1. orthorhombic CuHgInTe3 (copper mercury indium telluride) (C2221): DFT-HSE06 calculated least direct gap 0.64 eV, calculated band gap with spin-orbit coupling 0.38 eV
2. orthorhombic GeO (P212121), Cl_i: the study of a defect (r²SCAN, against HSE06's band edges) defect's formation energy in mid-gap, under the growth that favours it 2.16 eV, interstitial's formation energy in mid-gap, from its element 0.79 eV
3. pure-silica zeolite A (SiO2), Ga_Si: r²SCAN, against HSE06's band edges defect's acceptor level, above the valence-band top 3.20 eV, defect's deepest level, from the nearer band edge 3.20 eV, peak of the defect's emission 2.51 eV, defect's classical barrier to capture 0.94 eV
4. cubic Laves phase HfNi2: DFT-r2SCAN net moment 0.00 μB per atom
5. monoclinic intermetallic FeCo6 (C2/m), ion: Co, by: vacancy, directions: 1: a learned potential (on structures that it relaxed and DFT didn't) migration barrier for Co by vacancies along the easiest path, by a learned potential 0.32 eV
6. trigonal Pt17GeO36 (P-3m1), (10-11) surface plane: r²SCAN+rVV10 (remark: may be polar) surface energy 1.79 J/m²
7. monoclinic Mg15SnTe8S8 (C2), pH: 7: a Pourbaix diagram (r²SCAN, with tabulated energies of ions and oxides) driving force to decompose in water at pH 7 and 1.23 V 4.52 eV per atom, share of its atoms other than O and H that dissolve or leave as gas at pH 7 and 1.23 V 97 %, volume of the solids with oxygen that it turns into at pH 7 and 1.23 V, over its own 0.0
8. K4GeSe4 (P-43n), (100) surface: the study of adsorption in HSE06 (starting from r²SCAN+rVV10's structures) adsorption energy of CO by HSE06 -0.69 eV
9. 2H-SnS2 (P-3m1), interstitial H: the study of a defect in DD-RSH-CAM (with r²SCAN+rVV10's lattice and size correction) defect's acceptor level by DD-RSH-CAM, above the valence-band top 2.47 eV, defect's deepest level by DD-RSH-CAM, from the nearer band edge 0.34 eV, interstitial hydrogen's donor level below the conduction-band bottom, by DD-RSH-CAM 0.34 eV, formation energy of interstitial H⁺ at the valence-band top, from H2 gas, by DD-RSH-CAM -0.68 eV
10. orthorhombic CaCo2O4 (calcium cobalt oxide) (Pnma): DFT-r2SCAN bulk modulus 217 GPa
11. orthorhombic intermetallic LaNi4Pt (Cmmm), (201) surface plane: DFT-r2SCAN work function 3.90 eV
12. triclinic Na4BaTi2Si10B2O30 (P-1): DFT-r2SCAN bulk modulus 81 GPa
13. LaPdCu (P-62m), (0001) surface: the study of adsorption in the RPA (on RPBE's orbitals and structures) energy of H on one atom less that at its best other site, in the RPA 0.78 eV
14. cubic Ti(CO3)2 (Pa-3): DFT-r2SCAN volume 11.8 Å³ per atom
15. rhombohedral HgGa4Sb4Te (R3m), Na_i: a hydrogen-like model (on r²SCAN's band mass) (remark: a hydrogen-like estimate) defect's donor level, below the conduction-band bottom 0.00 eV, defect's deepest level, from the nearer band edge 0.00 eV
16. monoclinic Cu16Cd7Sn8WTe16S16 (Cm), (001) surface plane: r²SCAN+rVV10 surface energy 0.51 J/m²
17. triclinic Cu2TeCl2 (P-1): r²SCAN+rVV10 energy of formation -0.51 eV per atom
18. Zn2Ti3O8 (P63mc): DFT-HSE06 calculated band gap 4.12 eV
19. Cu2CdSiTeS3 (Cm): DFT-r2SCAN density 4.85 g/cm³, energy above competing phases 59 meV/atom, cohesive energy 3.58 eV/atom
20. orthorhombic intermetallic Mg3Ag3Au2 (Pmmm): DFT-r2SCAN net moment 0.00 μB per atom
21. hexagonal Lu2Mn12P7 (lutetium manganese phosphide) (P-6), (10-10) surface plane: DFT-r2SCAN (remark: on the Mn2P side of (10−10), next to Mn) barrier to splitting adsorbed H2 in r2SCAN 0.00 eV, energy of H2's fragments side by side in r2SCAN -1.38 eV, transition-state energy for splitting H2 in r2SCAN -0.29 eV
22. orthorhombic ZrTiAs (zirconium titanium arsenide) (Pnma), (101) surface plane: r²SCAN+rVV10 work function 3.74 eV
23. tetragonal RbCuMnSe2 (rubidium copper manganese selenide) (I-4m2): r²SCAN+rVV10 largest atomic moment 4.08 μB, magnetisation 0.00 T, lead of parallel spins over the best other order -133 meV per magnetic atom
24. tetragonal In2S3 (indium sulfide) (I41/amd), Nb_In: the study of a defect in HSE06 (with r²SCAN's lattice and size correction) defect's donor level by HSE06, below the conduction-band bottom 0.48 eV, defect's deepest level by HSE06, from the nearer band edge 0.70 eV